First-principles data

PBEsol run on Co4 Ni3 [#176] (remark: without LO-TO splitting) finished: highest Γ-point phonon frequency = 305 cm⁻¹
HSE06 run on Sr3Zr2RuO9 [P4/mmm], Ca substituting for Sr (site 1 of 2), 1 in 6 finished: density of states within about 0.4 eV of the Fermi energy = 0.104 states/eV per atom, degree of spin polarisation around E_F = -91.68 %, net spin magnetisation per cell = 4.079 Bohr magnetons, maximum site-projected spin moment = 1.303 Bohr magnetons
LDA+U run on güggenite (MgCu₂O₃), (010) slab, 18.7 Å slab (remark: doubtful: it includes the strain energy of another functional's geometry) finished: surface energy σ = 1.71 J/m²
HISS run on F2 O9 Pb2 Ti4 [#12], Va_O⁰ center (site 3 of 5), 34 atoms per supercell finished: computed largest gap near E_F = 3.489 eV, computed highest occupied to lowest unoccupied eigenvalue gap = 0.563 eV; vs measured: undoped F2 O9 Pb2 Ti4 (C2/m): band gap 3.0 eV (powder, UV-visible diffuse reflectance)
PBEsol run on Al1 In3 N3 P1 [#8], (010) slab, 7.1 Å slab finished: IP = 4.34 eV
PBEsol+DMFT run on As1 Fe1 Mn2 [#216], (110) slab, 4.0 Å slab finished: computed energy band gap = 0.00 eV
MACE-MPA-0 (machine-learned potential) run on Ge1 O8 Si2 Zn2 [#12] finished: bulk modulus K = 154 GPa
HSE06 run on Al1 Co2 Ge1 [#225], Si_Al center, 1 of 8 replaced finished: density of states within about 0.4 eV of the Fermi energy = 0.208 states/eV per atom, degree of spin polarisation around E_F = 7.27 %, net spin magnetisation per cell = 12.96 Bohr magnetons, maximum site-projected spin moment = 1.037 Bohr magnetons
r2SCAN-L run on Mo3 Se6 Te2 V1 [#6] (remark: doubtful: it includes the strain energy of another functional's geometry) finished: formation energy from the elements = -0.59 eV atom⁻¹
r2SCAN run on Mg2Ag3In [Cmmm], Ga substituting for In, 25% Ga finished: density of states within about 0.4 eV of the Fermi energy = 0.244 states/eV per atom
PBEsol run on Ti3MoCo2 [P4/mmm], (101) surface, 8.6 Å film finished: surface energy σ = 2.77 J/m²
PET-MAD-S 1.6 (machine-learned potential) run on Ca1 Pt3 Sc2 [#123] finished: volume = 18.9 Å3/atom
r2SCAN+SOC run on TaRh3 [P63/mmc], (0001) surface, 8.8 Å film finished: vacuum work function = 4.93 eV
AM05 run on Pd2 Si1 [#157], Rh_Pd center (4-fold site), 1 of 18 replaced finished: density of states within about 0.4 eV of the Fermi energy = 0.274 states/eV per atom
r2SCAN run on Ba1 In4 Ir1 Rh2 [#166], (101̄0) slab, 3.9 Å slab (remark: doubtful) finished: density of states within about 0.2 eV of the Fermi energy = 0.545 states/eV per atom
PET-OMAD-S (machine-learned potential) run on YZrB4 [P6/mmm], neutral B vacancy, 24-atom cell, from the pure elements finished: formation energy E_f = 3.22 eV